Calculated properties

Mn₂CoGe₂ in Pmma / r2SCAN / energy of antiparallel relative to parallel spins with identical cell and atomic positions: 50.2 meV per magnetic atom / Δ(E_↑↓ − E_↑↑) per 1% increase in cell volume: -1.69 meV per magnetic atom / excess volume ΔV/V of the FM configuration over the antiparallel configuration: -1.05 % / ferromagnetic moment size normalised to that in the antiparallel configuration: 1.02
Tl₂BaHgI₆ in P2₁/m / r²SCAN+rVV10 / density ρ: 6.27 g/cm3 / E_hull (compound itself excluded from the hull): 39 meV/atom / cohesive energy (E_coh): 2.63 eV per atom
GdTiN₂ in R-3m / PBE / elastic shear modulus: 135.9 GPa / Young's modulus of elasticity: 332 GPa
RbPaS3 in C2/m / r2SCAN / formation energy per atom: -1.76 eV per atom
wolframite-type MgWO4 in P2/c / r2SCAN / formation energy per atom: -2.65 eV per atom [experiment: formation enthalpy -1516 kJ/mol (298 K)]
Na2BeCoO4 in Pc / r2SCAN / magnetic moment per atom: 0.00 μB per atom
TiVF₆ in Fm-3m / HSE06 / formation energy per atom: -3.50 eV per atom
O3N2H6S in R3 / r²SCAN+D4 / mean atomic volume: 10.0 Å3/atom
YPtSi in Pnma / r2SCAN / density ρ: 9.27 g/cm3 / E_hull (compound itself excluded from the hull): 8 meV/atom / cohesive energy (E_coh): 6.11 eV per atom / DOS at the Fermi level: 0.41 per eV per atom
RbGdTe₄ in P4/nbm / PBE / mean atomic volume: 36.8 Å3/atom [experiment: volume 35.29 Å³/atom (diffraction)]
trirutile Cr₂WO₆ / r²SCAN+U / formation energy per atom: -2.32 eV per atom
LaGd2Au2In in P-3m1 / r2SCAN / bulk modulus K: 68 GPa
BaSrZr₂O₆ in Imm2, compare: mixture / PBE / volume per atom (PBE): 14.63 Å3/atom / ΔE_f (PBE): -3.274 eV per atom
Fe₂O₃ in P2₁/m / r²SCAN+U / magnetic moment per atom: 0.00 μB per atom [experiment: Fe2O3 (γ, Fd-3m): saturation moment per atom 0.46 μB (extrapolated to 0 K)]
MgZrN2 in R-3m / r2SCAN / density ρ: 5.20 g/cm3 / E_hull (compound itself excluded from the hull): 11 meV/atom / cohesive energy (E_coh): 5.84 eV per atom
YBi₃Fe₄O₁₂ in Pm / r²SCAN+U / formation energy per atom: -1.83 eV per atom
NaNb₂O₄ in Pnnm / r²SCAN+rVV10 / magnetic moment per atom: 0.00 μB per atom
CuPa₂O₆ in P2₁/c / r2SCAN / density ρ: 9.20 g/cm3 / cohesive energy (E_coh): 6.86 eV per atom
K2La2MnO5 in R3m / r2SCAN / formation energy per atom: -2.64 eV per atom
TiFeOsSi in F-43m / r2SCAN / formation energy per atom: -0.59 eV per atom
scheelite-type SrZnF₄ / a Pourbaix diagram (r²SCAN, with tabulated energies of ions and oxides) / maximum percentage of non-O, non-H atoms lost to dissolution or gas evolution over pH 5 to 9 and potentials of 0.6 to 1 V: 100 % / volume ratio of oxygen-containing solid products to the parent phase at its least stable point within pH 5 to 9 and 0.6 to 1 V: 0.3 / highest energy above the Pourbaix hull in the window pH 5 to 9, 0.6 V to 1 V: 0.28 eV per atom / log10(max. solubility in mol/kg) within the Pourbaix window of pH 5–9 and 0.6 to 1 V: 0.00
Y₂O₂(CN₂) in P-3m1 / r²SCAN+rVV10 / bulk modulus K: 133 GPa
InCl in Cmcm, gap: HSE06, wavelength: 450, thickness: 500 / r²SCAN+rVV10 with independent particles and HSE06's gap, where absorption reaches 1 per μm (remark: by direct transitions alone, 0.40 eV above the indirect gap) / absorption onset (α = 1 μm⁻¹): 1.83 eV
MnTiCl₅ in C2/m / r²SCAN+U / formation energy per atom: -1.78 eV per atom
Rb₂C₂O₅ in P2₁ / r2SCAN / magnetic moment per atom: 0.00 μB per atom
Cs2MnTeO6 in Imm2 / r²SCAN+U / magnetic moment per atom: 0.00 μB per atom
Ba₂Ga₃PbH₃ in P3m1 / r2SCAN / density ρ: 6.12 g/cm3 / E_hull (compound itself excluded from the hull): 16 meV/atom / DOS at the Fermi level: 0.00 per eV per atom
TiMo3Sn in R3m, no spin / r2SCAN / bulk modulus K: 206 GPa
BaRuPdSb₂ in P4/nmm / r2SCAN / formation energy per atom: -0.66 eV per atom
Rb₂AgRhI₆ in Fm-3m / r²SCAN+rVV10 / density ρ: 5.28 g/cm3 / E_hull (compound itself excluded from the hull): 72 meV/atom / cohesive energy (E_coh): 2.76 eV per atom
Cu(NO₃)₂ in P-1 / r²SCAN+rVV10 / mean atomic volume: 11.1 Å3/atom [experiment: Cu(NO3)2 (Pmn21): volume 12.92 Å³/atom (diffraction)]
AgFe₂O₄ in P-1 / r2SCAN / theoretical smallest direct gap: 0.56 eV